{"formula": "Co2Nb", "sg": "C2/m, No. 12", "xc": "r²SCAN+rVV10", "V/N [Å³ per atom]": 13.2, "observed": "Co2Nb (Fd-3m): volume = 12.95 Å³/atom (diffraction)"}
{"formula": "Nb3Ti2Se6", "sg": "P6_3/mcm, No. 193", "xc": "vdW-DF3-opt2", "V/N [Å³ per atom]": 18.5}
{"formula": "hexagonal Ge2Sb2Te5", "xc": "r²SCAN+D4", "V/N [Å³ per atom]": 30.7}
{"formula": "TiV5Ga2", "sg": "P42/mcm", "xc": "r2SCAN", "V/N [Å³ per atom]": 14.4}
{"formula": "MnReGe2", "sg": "P2_1/m, No. 11", "xc": "r2SCAN", "V/N [Å³ per atom]": 15.7}
{"formula": "MgAg2O2", "sg": "Aem2, No. 39", "xc": "r2SCAN", "V/N [Å³ per atom]": 13.7}
{"formula": "NiKO2", "sg": "C2/c, No. 15", "xc": "r²SCAN+U", "V/N [Å³ per atom]": 17.8}
{"formula": "ZnAu6Mn", "sg": "P2_1/m, No. 11", "xc": "r2SCAN", "V/N [Å³ per atom]": 16.8}